wurtzite gallium(III) nitride in No. 186, ε$_{biax}$ = -2% in the (10-10) plane / DD-r²SCANH / theoretical bandgap energy: 3.7 eV; vs experiment: unstrained GaN (wurtzite, P63mc): band gap = 3.42 eV (300 K)
beta-vanadia, uniaxial strain ∥ [100]: +2.4% / HSE06+D3(BJ) / theoretical minimum direct band gap: 3.441 eV / ΔE vs. the undeformed cell: 2.618 meV per atom / uniaxial stress (tension positive): 2.816 GPa; vs experiment: unstrained V2O5 (Pmmn): smallest direct gap = 2.3 eV (powder, diffuse reflectance)